Calculated properties

orthorhombic CuInSbSe4 in Imma, No. 74 / HSE06 / mean atomic volume 24.6 Å³/atom
cubic lithium peroxide (LiO) in Fm-3m, No. 225 / LDA / mean atomic volume 7.8 Å³/atom [measured: LiO (P63/mmc): volume = 8.37 Å³/atom (diffraction)]
monoclinic In3GaS4 in Cm, No. 8, biaxially strained by +1% in the (100) plane / PET-OMat-S+D3(BJ) (machine-learned potential) / mean atomic volume 25.4 Å³/atom
L12 Ni3Pt / r²SCAN / mean atomic volume 11.9 Å³/atom
monoclinic KTi2PbO6 in C2/c, No. 15 / r²SCAN / mean atomic volume 15.8 Å³/atom
trigonal SnZnS2 in P-3m1, No. 164 / r²SCAN / mean atomic volume 20.4 Å³/atom
rhombohedral Li3AgCl4 in R3m, No. 160 / r²SCAN / mean atomic volume 21.6 Å³/atom
tetragonal KNaTlPO4 in I-4, No. 82 / HSE06 / mean atomic volume 16.3 Å³/atom
Au6In2Ag in C2/m / SevenNet-l3i5 (machine-learned potential) / mean atomic volume 19.3 Å³/atom
tetragonal YBiS in P4/nmm, No. 129 / r²SCAN / mean atomic volume 25.6 Å³/atom
orthorhombic V2Pd in Cmmm, No. 65 / MEAM (force field) (remark: doubtful: it relaxed to a cell whose proportions differ from the given one's by over 8%) / mean atomic volume 14.4 Å³/atom
tetragonal CrPt3 in I4/mmm, No. 139, spin-parallel state / PBEsol / mean atomic volume 14.3 Å³/atom [measured: CrPt3 (Pm-3m): volume = 14.52 Å³/atom (diffraction)]
cubic PdAuSn in F-43m, No. 216 / SevenNet-0 (machine-learned potential) / mean atomic volume 21.7 Å³/atom
tetragonal Ba4Si3O10 in I4/mmm, No. 139 / SevenNet-0 (machine-learned potential) / mean atomic volume 12.6 Å³/atom
rhombohedral SnHg2ZnTe4 in R3m, No. 160 / r²SCAN / mean atomic volume 28.1 Å³/atom
C4H12F4O2Se2Sn2 in P-1, at 2 GPa / rVV10 / mean atomic volume 10.8 Å³/atom
cubic ScMn2 in Fd-3m, No. 227 / HSE06 (remark: doubtful: the cell isn't fully relaxed) / mean atomic volume 14.8 Å³/atom
V6Ga2C in I4/mmm / LDA / mean atomic volume 12.2 Å³/atom
trigonal Ta2TiSiC4 in P3m1, No. 156, biaxially strained by +2% in the (10-10) plane / MACE-MPA-0 (machine-learned potential) / mean atomic volume 13.1 Å³/atom
VHf2TaSi4 in Pmmm, at 12 GPa / PBEsol / mean atomic volume 14.5 Å³/atom
rhombohedral Fe2CoPd3Ni2 in R3m, No. 160, pressurized to 3 GPa / r²SCAN / mean atomic volume 12.6 Å³/atom
tetragonal YPt2Ni in P4/mmm, No. 123 / r²SCAN / mean atomic volume 16.3 Å³/atom
Cs2GeF6 in Fm-3m / PBEsol / mean atomic volume 19.8 Å³/atom [measured: volume = 20.18 Å³/atom (diffraction)]
tetragonal NiCo3Al4 in P4/mmm, No. 123 / PBEsol / mean atomic volume 11.4 Å³/atom
trigonal In3Ag2Co2Sb3 in P3m1, No. 156, pressurized to 2 GPa / PET-OMAD-S (machine-learned potential) / mean atomic volume 20.2 Å³/atom
hexagonal MgHCl in P6_3/mmc, No. 194, biaxially strained by +0.75% in the (11-20) plane / PET-OMat-S (machine-learned potential) / mean atomic volume 20.3 Å³/atom
ScPtCuAl in F-43m / PBEsol / mean atomic volume 15.1 Å³/atom
cubic BeCu3O4 in P-43m, No. 215 / SevenNet-0 (machine-learned potential) / mean atomic volume 10.3 Å³/atom
Mg4Ta2O9 in P-3c1, P-3c1 order with 17% unlike pairs / MACE-MPA-0 (machine-learned potential) / mean atomic volume 12.0 Å³/atom [measured: Mg4Ta2O9 (P-3c1): volume = 10.82 Å³/atom (diffraction)]
FeSi in Pm-3m, -1.5% uniaxial strain along [001] / MS2 / mean atomic volume 10.2 Å³/atom
tetragonal LiIn5S4Se4 in P-42m, No. 111 / PBEsol / mean atomic volume 25.9 Å³/atom
orthorhombic HRhS2 in Pmn2_1, No. 31, biaxially strained by +1.6% in the (010) plane / rev-vdW-DF2 / mean atomic volume 16.1 Å³/atom